Simulation summary

Crystal & Symmetry & System & experiment & Method & Remark & Highest phonon wavenumber at q = 0 (without LO–TO splitting) [cm-1] \\
\hline
NbTi₂O₆ & P3̄m1, No. 164 & - & - & MACE-MPA-0 (machine-learned potential) & without LO-TO splitting & 510 \\
InScO₃ & R32, No. 155 & - & - & MACE-MPA-0+D3(BJ) (machine-learned potential) & without LO-TO splitting & 606 \\
Fe₇O₈ & R3̄m, No. 166 & - & - & PET-OMat-S (machine-learned potential) & doubtful; without LO-TO splitting & 546 \\
graphite (C) & P6₃/mmc, No. 194 & shear strain of +3.38% between the [11̄00] and [112̄0] directions & unstrained C (hexagonal graphite, P63/mmc): highest zone-centre phonon = 1588 cm⁻¹ (infrared spectroscopy) & rVV10 & without LO-TO splitting & 1573 \\
CsCl-type MnV & - & - & - & r2SCAN & without LO-TO splitting & 255 \\
Pt2Ni2SiGe3 & Pm & - & - & PET-OMat-S (machine-learned potential) & without LO-TO splitting & 330 \\
InAlS₃ & Cm, No. 8 & uniaxial [010] strain of -1% & - & PBE+D3(BJ) & without LO-TO splitting & 417 \\
AlBNAs & R3m, No. 160 & - & - & PET-OMAD-S (machine-learned potential) & without LO-TO splitting & 848 \\